monoclinic NiK₃O₃ (space group No. 12) (double counting: following, kelvin: 600) was studied in PBEsol+DMFT at 600 K, paramagnetic, where its gap of the paramagnet by DMFT equals 2.6 eV, its paramagnet's largest lasting local moment along one axis by DMFT equals 2.6 μB and its largest instantaneous local moment along one axis by DMFT equals 2.65 μB.
cubic Ni₄CaLi (space group No. 216) was studied in r²SCAN (remark: the magnetic order is undecided), where its net magnetic moment equals 0.17 μB per atom.
Within r2SCAN+rVV10, monoclinic PdAgK₂Br₆ (space group No. 14) is found to have a volume of 28.2 Å³ per atom.
monoclinic Ir₄Si₅ (space group No. 11) was studied in r²SCAN, where its calculated band gap equals 0.00 eV.
Within GGA-PBE, Tl2SrF4 (space group Pbam) is found to have a formation energy of -2.62 eV per atom.
BaSiH3 (space group C2/m) was studied in HSE, where its volume equals 17.1 Å³ per atom.
In experiments on K2SiF6 (Fm-3m), the optical gap is 9.6 eV (powder, 7.3 K, exciton peak in synchrotron VUV luminescence excitation spectrum). Within HSE, demartinite (K₂SiF₆) is found to have a calculated least direct gap of 9.97 eV.
Within r²SCAN, monoclinic Ga₅CuNa₄O₁₀ (space group No. 12) (without spin polarization) is found to have a density of 5.44 g/cm³ and a cohesive energy of 4.42 eV/atom.
Within r²SCAN, monoclinic VHF₄ (space group No. 15) is found to have a volume of 12.4 Å³ per atom.
tetragonal SnMnMg (space group No. 129) was studied in r2SCAN+rVV10, where its volume equals 20.7 Å³ per atom.
tetragonal CrBa₂O₃I (space group No. 129) was studied in r2SCAN+rVV10, where its net magnetic moment equals 0.00 μB per atom.
Within GGA-PBE, orthorhombic Ga₂HgZrLu (space group No. 26) is found to have a net magnetic moment of 0.00 μB per atom.
Within r2SCAN+U, monoclinic Rb₃NiO₆ (space group No. 5) is found to have a volume of 23.2 Å³ per atom.
Measurements on SnAg2K2Se4 (P2/c) find a volume of 27.74 Å³/atom (diffraction). monoclinic SnAg₂K₂Se₄ (space group No. 13) was studied in r2SCAN+rVV10, where its volume equals 27.5 Å³ per atom.
tetragonal CuNaSe (space group No. 129) was studied in GGA-PBE, where its net magnetic moment equals 0.00 μB per atom.
ThICl3 (space group I212121) was studied in r2SCAN+rVV10, where its formation energy equals -2.24 eV per atom.